Simulation summary

Compound & Symmetry & System & Method & Mean atomic volume [Å³/atom] & measured \\
\hline
CsNaSe & No. 187 & - & AM05 & 36 & CsNaSe (P4/nmm): volume 33.56 Å³/atom (diffraction) \\
Sr2Fe2OS2Cl2 & I4/mmm & - & r2SCAN+rVV10 & 19 & - \\
YTiRuAg & No. 99 & - & DFT-PBEsol & 18 & - \\
TaMoGe₂Si₂ & No. 12 & - & MACE-MPA-0 (machine-learned potential) & 15 & - \\
Rb₂NaLiBr₄ & No. 99 & - & DFT-PBEsol & 33 & - \\
SnP & No. 12 & - & r2SCAN+rVV10 & 25 & - \\
TiSnS₃Te & No. 156 & - & SCAN+rVV10 & 23 & - \\
Ga₂NSb & No. 26 & 4 GPa & DFT-HSE06 & 18 & - \\
V₂Al & No. 63 & - & r2SCAN+D3(BJ) & 14 & - \\
TaNbCuNi & No. 99 & - & DFT-PBEsol & 14 & - \\
BaErB₂O₆ & No. 148 & - & OFR2 & 14 & - \\
KNa₂Au₃As₂ & No. 166 & - & N12-SX & 24 & - \\